| crystal | symmetry | system | functional | remark | result | observed |
|---|---|---|---|---|---|---|
| CuFSeSr | P4/nmm | +0.75% biaxial strain in the (001) plane | MS2 | - | median optical transition energy E_med 5.709 eV | - |
| EuHO | R-3m | - | SevenNet-l3i5 (machine-learned potential) | - | volume per atom 14 Å^3/atom | - |
| Se4SnV | C2/m | on the lattice of VPtSe4 | rev-vdW-DF2 | - | magnetization M 0.1 μ_B/atom | - |
| HfSnTe6Zr | P3m1 | - | r2SCAN-L | doubtful: it includes the strain energy of another functional's geometry | E_f -0.7 eV/atom | - |
| Ru7V6 | R-3m | +1.5% uniaxial strain along [0001] | MS-PBEl | - | density of electronic states g(E) within roughly 0.4 eV on either side of the Fermi level 1.032 states/eV per atom | - |
| PtAu4Ag4 | I4/mmm | - | DFT-r2SCAN | - | E_f -0.1 eV/atom | - |
| Al5As4InP2 | P3m1 | -0.5% biaxial strain in the (0001) plane | DFT-HSE06 | - | absorption edge at α = 10 μm⁻¹ 3.409 eV; R(589 nm) 25.32 %; real refractive index (589 nm) 3.026; 589 nm extinction coefficient 0.004; real refractive index (193 nm) 1.967; 193 nm extinction coefficient 2.803 | - |
| Co4CrGa3 | P4/mmm | - | DFT-PBEsol | - | second-order elastic constant C13 194.2 GPa; second-order elastic constant C33 237.1 GPa; second-order elastic constant C44 131.5 GPa; maximum local spin moment 1.451 Bohr magnetons; VRH Poisson's ratio 0.339; polycrystalline longitudinal elastic wave velocity v_l 5.851 km/s | - |
| C14H14N4O6 | P-1 | - | rVV10 | - | volume per atom 9 Å^3/atom | volume 9.58 Å³/atom (150 K, diffraction) |
| C2H3CuClN | P21/m | on the lattice of C2H3AuClN | HSE06+D3(BJ) | - | absorption edge at α = 10 μm⁻¹ 4.707 eV; R(589 nm) 7.711 %; real refractive index (589 nm) 1.769; 589 nm extinction coefficient 0.000; real refractive index (193 nm) 1.696; 193 nm extinction coefficient 0.689 | - |
| GeNiO3 | R32 | R32 order with 88% unlike pairs | PBEsol+DMFT | not the ground state | highest long-lived on-site d-electron moment in the paramagnetic (PM) phase 1.879 Bohr magnetons; largest equal-time local magnetic moment of any d shell 1.913 Bohr magnetons | - |
| Al3CoHf2 | Cmmm | on the lattice of Ti2CoAl3 | DFT (LDA) | - | density of electronic states g(E) within roughly 0.2 eV on either side of the Fermi level 0.687 states/eV per atom | - |